Computed values

Task: estimate the r²SCAN+rVV10 result for BN (No. 187) (-4.5% uniaxial strain along [1-100]).
Answer: unit cell dimension a 2.424 Å, density ρ 2.427 g/cc, mean nearest-neighbour distance 1.399 Å, shortest B–neighbor distance in the first coordination shell 1.399 Å, d_max from B to its first coordination shell 1.431 Å and average transverse strain 0.466 %
In the lab, unstrained BN (cubic (c-BN), F-43m) shows a density of 3.49 g/cm³. In the lab, unstrained BN (α-BN, graphite type, P-6m2) shows a = 2.504, c = 6.674 Å.

Task: estimate the DFT-LDA result for BaMg2Cu2 (No. 139) (-1.5% uniaxial strain along [001]).
Answer: N(E) within ~0.2 eV of EF 0.564 states/eV per atom and uniaxial stress σ (positive in tension) -0.463 GPa

Q: What does HSE06 hybrid DFT give for AuCu2Zn (No. 123)?
A: The lowest zone-centre optic mode frequency (negative when imaginary) is 106.6 cm^-1.

Q: What does DFT (PBEsol) give for Cu2AgAu (P2/m)?
A: The ΔHf is 0.1 eV per atom.

Task: estimate the DFT (PBEsol) result for Be6S5O (No. 157).
Answer: mean atomic volume 13 A^3/atom

Task: estimate the HISS result for TiO2-II (No. 60) (+2.4% uniaxial strain along [010]).
Answer: calculated band-gap energy 4.9 eV
In the lab, TiO2 (Pbcn) shows a band gap of 3.18 eV (powder, nanostructure, valence-loss EELS and UV-VIS diffuse reflectance).

Q: What does DFT (PBEsol) give for Sc2HfN (No. 71)?
A: The mean atomic volume is 18 A^3/atom.

Q: What does PET-OMAD-S (machine-learned potential) give for BaHSBr (No. 186)?
A: The mean atomic volume is 29 A^3/atom.

Task: estimate the HSE06 hybrid DFT result for ordered Ba0.25Sr0.5Ca0.25O (No. 65) (-2.4% biaxial strain in the (001) plane).
Answer: calculated band-gap energy 4.2 eV

Q: What does DFT (PBEsol) give for perovskite-type SmRh3B?
A: The unit cell dimension a is 4.179 Å, the density ρ is 10.69 g/cc, the mean nearest-neighbour distance is 2.263 Å and the average distance between B and its 6 nearest neighbours is 2.089 Å.
As measured, SmRh3B (Pm-3m) has a = 4.195 Å (diffraction).

Task: estimate the r2SCAN meta-GGA result for ordered PbS0.5Se0.5 (No. 166).
Answer: mean atomic volume 28 A^3/atom

Task: estimate the PET-MAD-S 1.6 (machine-learned potential) result for Mg3Hg2ZnTe6 (P3m1).
Answer: mean atomic volume 33 A^3/atom

Q: What does DFT (PBEsol) give for Ti3Ir2CoAl3 (P-62m)?
A: The N(E) within ~0.2 eV of EF is 0.520 states/eV per atom, the spin polarization around the Fermi energy is 19.63 %, the Hill-averaged shear modulus GH is 76.38 GPa, the Young's modulus (Voigt–Reuss–Hill average) is 201.2 GPa, the elastic stiffness coefficient c11 is 298.8 GPa and the elastic stiffness coefficient c12 is 155.3 GPa.

Task: estimate the DFT (PBEsol) result for Zr6AlGa2N3 (No. 12) (remark: without LO-TO splitting).
Answer: ω_max(Γ) 528 cm^-1

Q: What does PET-OMat-S (machine-learned potential) give for Ca6ZrSe8 (No. 225)?
A: The ΔHf is -1.9 eV per atom.

Q: What does r2SCAN meta-GGA give for Zn2Cu (No. 129) (-2.4% biaxial strain in the (001) plane)?
A: The lowest zone-centre optic mode frequency (negative when imaginary) is 74.89 cm^-1.

Task: estimate the DFT-LDA result for ordered BaZr0.5Ti0.5N2 (No. 99) (+2.4% biaxial strain in the (001) plane, other dimensions held) (remark: without LO-TO splitting).
Answer: ω_max(Γ) 773 cm^-1

Task: estimate the r2SCAN meta-GGA result for ordered Rb0.5Na0.5ZnAs (No. 164).
Answer: orientationally averaged effective hole mass (harmonic average) 0.141 m_e

Q: What does HSE06 hybrid DFT give for BaS2 (No. 71) (+3.6% biaxial strain in the (010) plane)?
A: The lowest zone-centre optic mode frequency (negative when imaginary) is 98.01 cm^-1.

Task: estimate the r2SCAN meta-GGA result for Ag2ZnSiS2Se2 (No. 5).
Answer: lowest zone-centre optic mode frequency (negative when imaginary) 43.50 cm^-1

Task: estimate the rev-vdW-DF2+SOC result for CrRh2Sn (No. 139) (+1% uniaxial strain along [110]).
Answer: calculated band-gap energy 0.0 eV

Q: What does DFT (PBEsol) give for LuScB2O6 (No. 148) (on the lattice of LuAlB2O6)?
A: The calculated band-gap energy is 4.8 eV.

Q: What does rSCAN give for W4ZnGeC2 (No. 187)?
A: The mean atomic volume is 13 A^3/atom.

Task: estimate the SevenNet-l3i5 (machine-learned potential) result for NiPtAl2 (No. 123) (-1.6% uniaxial strain along [001]) (remark: doubtful: it relaxed to a cell whose proportions differ from the given one's by over 8%).
Answer: mean atomic volume 13 A^3/atom